DFT results

| Formula | Space group | Case | measured | Functional | Remark | Result |
|---|---|---|---|---|---|---|
| tetragonal Cu2AgSbTe4 | I-42m | - | - | r2SCAN | - | density 6.091 g/cm³; mean distance to the nearest neighbour 2.625 Å; lattice constant a 6.220 Å; lattice constant c 12.22 Å; mean distance from the Sb site to its 4 nearest neighbours 2.819 Å |
| rhombohedral Bi3AsSe6 | R3m | - | - | r2SCAN+D3(BJ) | - | hole mass (harmonic mean over directions) 0.308 m_e |
| orthorhombic NiRhCa | Imma | - | - | PBEsol | - | longitudinal speed of sound in a polycrystal 5.344 km/s; transverse speed of sound in a polycrystal 2.850 km/s; elastic Debye temperature 376.8 K |
| tetragonal SnHgN2 | I-42d | lattice parameters set to CdSnN2 values | - | PBEsol | - | lowest optical phonon at the zone centre (negative if imaginary) 53.69 cm⁻¹ |
| tetragonal ZnSc2GeN4 | I-4 | - | - | r2SCAN+D3(BJ)-ATM | - | calculated band gap 3.13 eV |
| trigonal Nb3Se2Te4 | P3m1 | at 1 GPa | - | LDA | - | volume 23.4 Å³/atom |
| Pb2CdI6 | P-31m | at 1.5 GPa | - | r2SCAN+D3(BJ) | - | volume 37.9 Å³/atom |
| hexagonal MgZrSi | P-6m2 | - | - | PBEsol | - | lowest optical phonon at the zone centre (negative if imaginary) 44.98 cm⁻¹ |
| cubic AlCuIrHf | F-43m | - | - | MS0 | - | density of states within about 0.2 eV of the Fermi level 0.564 states/eV per atom; mean Fermi velocity 4.405 10⁵ m/s |
| cubic VAlSr2O6 | Fm-3m | - | - | PBEsol | without LO-TO splitting | highest zone-center phonon 804 cm-1 |
| MgCd2HgTe4 | P3m1 | - | - | PET-MAD-S 1.6+D3(BJ) (machine-learned potential) | - | lowest optical phonon at the zone centre (negative if imaginary) 21.42 cm⁻¹; mean lattice thermal conductivity at 300 K 2.114 W/(m K); lattice thermal conductivity across the c axis at 300 K 2.333 W/(m K); lattice thermal conductivity along the c axis at 300 K 1.675 W/(m K); mean lattice thermal conductivity at 300 K with a single isotope of each element 2.144 W/(m K) |
| Zr2AuCd | P4mm | - | - | TM | - | calculated band gap 0.00 eV |
| orthorhombic Ir5Mn | Cmmm | - | - | r2SCAN | - | volume 14.0 Å³/atom |
| trigonal ordered Ga0.75Al0.25P0.5As0.5 | P3m1 | +0.8% [1-100] uniaxial strain | - | r2SCAN | - | mean transverse strain -0.170 % |
| trigonal Nb2HfSrO8 | P-3m1 | - | - | PET-OMat-S (machine-learned potential) | - | lowest optical phonon at the zone centre (negative if imaginary) -45.38 cm⁻¹ |
| orthorhombic TeSeO4 | Ima2 | - | - | PBEsol | - | calculated band gap 2.82 eV |
| trigonal Zn2AlSrSi2 | P-3m1 | - | - | PBEsol | - | calculated band gap 0.00 eV |
| tetragonal NiMo | P4/mmm | - | - | MS-B86bl | - | resistivity times mean free path, ρλ (in the basal plane) 4.917 10⁻¹⁶ Ω m²; resistivity times mean free path, ρλ (along c) 7.841 10⁻¹⁶ Ω m² |
| orthorhombic AuCuPd2V6 | Amm2 | -3% [001] uniaxial strain | - | SevenNet-0 (machine-learned potential) | without LO-TO splitting | highest zone-center phonon 318 cm-1 |
| tetragonal GaMg2 | P4/nmm | - | - | HSE12s | - | calculated band gap 0.00 eV |
| orthorhombic Ga2BP3 | Imm2 | - | - | PBEsol | - | density 3.994 g/cm³; mean distance to the nearest neighbour 2.103 Å; lattice constant a 3.588 Å; lattice constant b 10.85 Å; lattice constant c 5.196 Å; mean distance from the Ga site to its 4 nearest neighbours 2.330 Å |
| Na7LiTe4 | P-43m | - | - | PBEsol | - | hole mass (harmonic mean over directions) 0.612 m_e; shear modulus (Hill average) 11.36 GPa; Young's modulus (Hill average) 28.86 GPa; highest zone-centre vibration of the computed cell 235.3 cm⁻¹; energy of mixing from Li2Te and Na2Te in the Fm-3m structure 15.52 meV/atom; Poisson's ratio (Hill average) 0.271 |
| cubic Si3As4 | Fd-3m | - | - | MS1 | - | density of states within about 0.4 eV of the Fermi level 0.395 states/eV per atom |
| AgAl4 | R-3m | on the lattice of CoAl4 | - | r2SCAN | - | lowest optical phonon at the zone centre (negative if imaginary) 92.19 cm⁻¹ |
| tetragonal Mo5Ta3 | P4/mmm | - | - | PET-MAD-S 1.6 (machine-learned potential) | without LO-TO splitting | highest zone-center phonon 244 cm-1 |
| orthorhombic Al2NiCu2Zr3Mg | Amm2 | - | - | PBEsol | - | elastic Debye temperature 403.3 K |
| orthorhombic Mg2BaO3 | Immm | at 2 GPa | - | GLLB-SC | - | calculated smallest direct gap 6.512 eV |
| tetragonal SiC | P42/mnm | - | SiC (R3m): volume = 10.33 Å³/atom (diffraction) | GFN1-xTB (tight binding) | - | volume 11.9 Å³/atom |
| orthorhombic MgBaSO | Cmcm | - | - | EV93 | - | hole mass (harmonic mean over directions) 0.892 m_e |
| monoclinic AlSbSe3 | C2/m | - | - | N12 | doubtful: it includes the strain energy of another functional's geometry | formation energy -0.39 eV/atom |
| SbB3P2As2 | P3m1 | on the lattice of AlB3P2As2 | - | HSE06 | without LO-TO splitting | highest zone-center phonon 834 cm-1 |
| tetragonal ZnPrLaCa | I4/mmm | - | - | PBEsol+U | - | density of states within about 0.2 eV of the Fermi level 1.928 states/eV per atom; spin polarisation near the Fermi level 60.84 %; largest spin moment on one atom 2.442 μB |